## Hf2SnS2Se4 (P3m1, #156), (0001) biaxial strain, ε = -3%
r²SCAN+D3(BJ) results
cell volume per atom: 23 Å^3/atom

## Pd5ZnP (P4/mmm, #123)
DFT-LDA results
cell volume per atom: 14 Å^3/atom

## SC16 gallium(III) arsenide, under uniaxial strain of +2% in the [001] direction
GGA-PBEsol results
cell volume per atom: 21 Å^3/atom
measured: unstrained GaAs (F-43m): volume = 22.59 Å³/atom (diffraction)

## D0c Pt3Al
r²SCAN+SOC results
cell volume per atom: 15 Å^3/atom

## LaAg2Al2 (I4/mmm), at 6 GPa
HSE06 hybrid DFT results
cell volume per atom: 20 Å^3/atom

## Ti2GaN (R3m, #160)
r2SCAN meta-GGA results
cell volume per atom: 13 Å^3/atom

## FeSi-type PtAl
GGA-PBEsol results
cell volume per atom: 14 Å^3/atom

## NbMnFeSn (F-43m, #216)
HISS results
cell volume per atom: 14 Å^3/atom

## Fe2SnPb (Imm2, #44)
HSE06 hybrid DFT results
cell volume per atom: 20 Å^3/atom

## Mg4SnS4Te (R3m, #160)
AM05 results
cell volume per atom: 21 Å^3/atom

## corundum-type vanadium trioxide
HSE06 hybrid DFT results
cell volume per atom: 10 Å^3/atom
measured: volume = 9.86 Å³/atom (diffraction)

## ordered Ga0.6Al0.4N (Imm2, #44)
r2SCAN meta-GGA results
cell volume per atom: 11 Å^3/atom

## Mg2BeHgS4 (R3m, #160)
GGA-PBEsol results
cell volume per atom: 21 Å^3/atom

## Ba4Tl3InSb4 (Cm, #8)
GGA-PBEsol results
cell volume per atom: 37 Å^3/atom

## MgY2Au (P4/mmm, #123)
optB88-vdW results
cell volume per atom: 25 Å^3/atom

## CaYZn (I4mm, #107)
HSE06 hybrid DFT results
cell volume per atom: 29 Å^3/atom

## h-TiAl2, (100) biaxial strain, ε = -1%
r2SCAN meta-GGA results
cell volume per atom: 16 Å^3/atom
measured: unstrained TiAl2 (Cmmm): volume = 16.09 Å³/atom (diffraction)

## Mg2LaTaSe6 (R-3)
GAM results
cell volume per atom: 27 Å^3/atom

## CdHg2Zn2Te5 (R3m, #160)
GGA-PBEsol results
cell volume per atom: 32 Å^3/atom

## Ca2Pd3In (R-3m, #166)
GGA-PBEsol results
cell volume per atom: 20 Å^3/atom

## Ta3NbCo4Ge4 (P-43m), +0.5% uniaxial strain along [110]
r2SCAN meta-GGA results
cell volume per atom: 15 Å^3/atom

## manganese aluminum (MnAl) (Pm-3m, #221)
DFT-LDA results
cell volume per atom: 12 Å^3/atom

## Zr2B (R3m, #160)
vdW-DF2 results
cell volume per atom: 18 Å^3/atom

## W5Mo4 (I4/mmm), -3% biaxial strain in the (100) plane
HISS results
cell volume per atom: 15 Å^3/atom

## wurtzite zinc telluride
r2SCAN meta-GGA results
cell volume per atom: 29 Å^3/atom
measured: volume = 27.59 Å³/atom (diffraction)

## HfSeH2 (Pmn21, #31)
r2SCAN meta-GGA results
cell volume per atom: 12 Å^3/atom

## Mg2Cd3Se5 (I-4m2), -0.5% biaxial strain in the (001) plane
r2SCAN meta-GGA results
cell volume per atom: 28 Å^3/atom

## Cu6InSn (P-6m2, #187)
DFT-LDA results
cell volume per atom: 13 Å^3/atom

## NbMo3 (P4/mmm, #123)
r2SCAN meta-GGA results
cell volume per atom: 16 Å^3/atom

## ordered Mg0.5Zn0.5O (Pmmn, #59), (100) biaxial strain, ε = +0.75%
GGA-PBEsol results
cell volume per atom: 10 Å^3/atom

## Ag2ZnGeSe2S2 (C2, #5)
GGA-PBEsol results
cell volume per atom: 22 Å^3/atom

## ordered KCl0.2I0.8 (Immm, #71)
r2SCAN meta-GGA results
cell volume per atom: 42 Å^3/atom